r²SCAN run on Sb6S4Te5, free-standing 2D crystal (remark: doubtful) finished: VBM depth below vacuum = 5.31 eV
GGA-PBEsol run on HfMnPd6 (#123) finished: average DOS within approximately ±0.4 eV of the Fermi level = 0.704 states/eV per atom, spin polarization near the Fermi level = 15.12 %, maximum local spin moment = 3.936 μB
DFT-LDA run on LuAlB2O6 (#148), substitutional chlorine on the oxygen site, 1 of 24 replaced finished: net μ_spin per cell = 1 μB, maximum local spin moment = 0.289 μB
r²SCAN+SOC run on cobalt arsenide sulfide (CoAsS) (#31), (010) surface plane, film 4.5 angstroms in thickness (remark: doubtful: it includes the strain energy of another functional's geometry) finished: surface energy per unit area = 1.89 J/m2
r²SCAN run on Ta4Pt4SiGe3 (Cm) finished: calculated density = 15.15 g/cc, mean NN distance = 2.544 Å, lattice parameter along the a axis = 8.464 Å, b-axis length = 7.031 Å, c-axis length = 7.097 Å, conventional unit cell angle β = 114.7 °
HSE run on Ba2Mn2CoNiP4 (C222) finished: formation energy per atom = -0.47 eV per atom
r²SCAN run on germanium(II) selenide (GeSe) (#44) finished: cell volume per atom = 26.3 Å³ per atom; vs lab value: GeSe (Pnma): volume 22.91 Å³/atom (diffraction)
r²SCAN run on (100) In4AlP4As surface (#119), film 8.3 angstroms in thickness finished: VBM depth below vacuum = 5.35 eV
GAM run on TiNbWN3 (#156), neutral nitrogen vacancy (next to 3 Nb and 3 Ti), supercell of 24 atoms finished: average DOS within approximately ±0.4 eV of the Fermi level = 0.416 states/eV per atom
GGA-PBEsol run on (11-20) BaLaTe2 surface (#166), film 9.3 angstroms in thickness finished: surface energy per unit area = 0.66 J/m2
GGA-PBEsol run on (11-20) BaMgAu2 surface (#166), film 14.1 angstroms in thickness finished: average DOS within approximately ±0.2 eV of the Fermi level = 0.530 states/eV per atom
PET-OMAD-S (machine-learned potential) run on Nb3Ru (Cmcm) finished: formation energy per atom = -0.18 eV per atom
DFT-LDA run on CoNi7 (P-6m2), Cu substituting for Ni (site 1 of 3), 1 in 21 finished: average DOS within approximately ±0.4 eV of the Fermi level = 1.531 states/eV per atom, spin polarization near the Fermi level = -63.05 %, net μ_spin per cell = 16.77 μB, maximum local spin moment = 1.666 μB
HSE12s run on ScCuGe (#157), substitutional silicon on the germanium site (next to 3 Cu and 6 Sc), 1 of 9 replaced finished: average DOS within approximately ±0.4 eV of the Fermi level = 0.124 states/eV per atom
HSE run on Ru2AgCu3 (#38) (remark: doubtful: it includes the strain energy of another functional's geometry) finished: formation energy per atom = 0.51 eV per atom
r²SCAN+SOC run on GaGe2Bi (I-42d), (110) surface, 6.4 Å film finished: WF = 4.50 eV
HSE run on (110) Co2Hf3Si4 surface (#12), film 7.1 angstroms in thickness finished: average DOS within approximately ±0.2 eV of the Fermi level = 0.428 states/eV per atom
r²SCAN+SOC run on CaTi2Ir3 (P4/mmm) (remark: doubtful: it includes the strain energy of another functional's geometry) finished: formation energy per atom = -0.80 eV per atom
r²SCAN run on Ti2TaNbN4 (I4/mmm), (100) surface, 6.5 Å film finished: mean NN distance = 2.075 Å, film thickness (nucleus to nucleus) = 4.623 Å, minimum interatomic distance = 1.985 Å
MACE-MPA-0 (machine-learned potential) run on Ta3Nb5C4N4 (#8), substitutional oxygen on the nitrogen site (site 4 of 4), 1 of 12 replaced finished: substitutional energy = -1.60 eV
DD-PBE0 run on In2GaAl3N6 (#6), substitutional boron on the aluminum site (site 3 of 3), 1 of 6 replaced finished: calculated largest energy gap near the Fermi level = 2.834 eV, calculated electronic gap between occupied and empty levels = 2.834 eV
GGA-PBEsol run on SbSeO, substitutional tellurium on the antimony site in a sheet, 1 of 10 replaced finished: substitutional energy = 1.62 eV
r²SCAN+rVV10 run on Ca3HfZr2N6 (#12) finished: formation energy per atom = -1.86 eV per atom
AM05 run on SrAg2SnS4 (#23) finished: formation energy per atom = -0.72 eV per atom
DFT-LDA run on CoSI (#12), free-standing 2D crystal, 1 ML finished: VBM depth below vacuum = 5.12 eV
r²SCAN run on calcium carbonate (CaCO3) (#2), neutral carbon self-interstitial, supercell of 30 atoms finished: max. displacement of host atoms = 0.699 Å
BEEF-vdW run on ordered Zr0.5Ti1.5Mn (#123) finished: cell volume per atom = 15.6 Å³ per atom
PET-OMat-S (machine-learned potential) run on TaNb3Ru5Co (#8) finished: cell volume per atom = 15.4 Å³ per atom
HSE run on ordered PtS0.5Se1.5, neutral selenium vacancy (site 2 of 6) in a sheet, supercell of 36 atoms finished: height difference Δz between the highest and lowest atoms = 2.750 Å, mean outward displacement of first-shell atoms from the defect site = -0.028 Å, max. displacement of host atoms = 0.120 Å
HSE run on YIrSi (#62) finished: average DOS within approximately ±0.4 eV of the Fermi level = 0.261 states/eV per atom
r²SCAN run on MnRh2Ga (Fm-3m), Cu substituting for Mn, 1 in 8 finished: lattice parameter along the a axis = 6.012 Å, average distance from the dopant site to its 8 nearest neighbors = 2.580 Å, change in average atomic volume = -0.428 %
GGA-PBEsol run on (100) Pb3Sn2S4Se surface (#107), film 4.2 angstroms in thickness finished: electron affinity = 3.30 eV